Formula & Symmetry & System & Functional & Remark & Result & expt. \\
\hline
trigonal ordered In0.375Ga0.625N & P3m1 & - & HSE06@PBE & - & calculated largest gap near EF 1.255 eV; calculated E_gap (HOMO-LUMO) 1.255 eV & - \\
rhombohedral ordered In0.5GaAl0.5O3 & R3 & substitutional Ge impurity at the In site (Ge(In)), 1 in 4 & PBE+D3 & - & calculated largest gap near EF 2.350 eV; calculated E_gap (HOMO-LUMO) 0.000 eV & - \\
trigonal TiAsCl & P3m1 & under -1% of biaxial strain in the (0001) plane & PBE+D3(BJ) & - & calculated largest gap near EF 0.370 eV; calculated E_gap (HOMO-LUMO) 0.370 eV & - \\
orthorhombic CsHClF & Ima2 & substitutional O impurity at the Cl site (O(Cl)), 1 in 8 & HSE06@PBE & doubtful & calculated largest gap near EF 3.610 eV & - \\
In5GaS6 & - & Ge substituting for In (site 2 of 3) in a sheet, 1 in 15 & DFT-HSE06 & - & calculated largest gap near EF 2.098 eV; calculated E_gap (HOMO-LUMO) 0.198 eV; max. atomic spin moment ms 0.125 Bohr magnetons & - \\
Al2PAs & R3m & - & PBE0@PBE & - & calculated largest gap near EF 2.929 eV; calculated E_gap (HOMO-LUMO) 2.929 eV & - \\
trigonal ordered Si0.5Ge0.5 & P3m1 & substitutional Bi impurity at the Ge site (Bi(Ge)) (site 5 of 6), 1 in 18 & PW91 & - & calculated largest gap near EF 0.274 eV; calculated E_gap (HOMO-LUMO) 0.000 eV & Si0.5Ge0.5 (alloy, amorphous): optical gap 1.43 eV (film, hydrogenated a-Si,Ge:H, about 50 at.% Ge, magnetron sputtered, Tauc plot) \\
monoclinic ordered Ge0.5Si2.5N4 & Pm & substitutional S impurity at the N site (S(N)) (site 5 of 8), 1 in 16 & PBEsol+D3 & - & calculated largest gap near EF 3.178 eV; calculated E_gap (HOMO-LUMO) 0.000 eV & - \\
rhombohedral ordered In0.5Ga0.5Se0.5Te0.5 & R3m & substitutional Pb impurity at the Ga site (Pb(Ga)), 14.3% Pb & r2SCAN+D3(BJ) & - & calculated largest gap near EF 0.508 eV; calculated E_gap (HOMO-LUMO) 0.000 eV & - \\
trigonal ordered MoSe1.5Te0.5 & P3m1 & - & HSE06@PBE & - & calculated largest gap near EF 1.046 eV; calculated E_gap (HOMO-LUMO) 1.046 eV & MoSe1.5Te0.5 (alloy, P63/mmc): optical gap 1.42 eV (1 layer, photoluminescence peak) \\
hexagonal zinc selenide & - & substitutional Sb impurity at the Se site (Sb(Se)), under +2% of biaxial strain in the (0001) plane, 1 in 18 & DFT-PBE & - & calculated largest gap near EF 0.938 eV; calculated E_gap (HOMO-LUMO) 0.000 eV & undoped ZnSe (wurtzite, P63mc): band gap 2.8 eV \\
monoclinic ordered BiSbSe1.5Te1.5 & Cm & neutral interstitial O atom (O(i)), 30-atom cell & DFT-HSE06 & - & calculated largest gap near EF 0.587 eV; calculated E_gap (HOMO-LUMO) 0.587 eV & - \\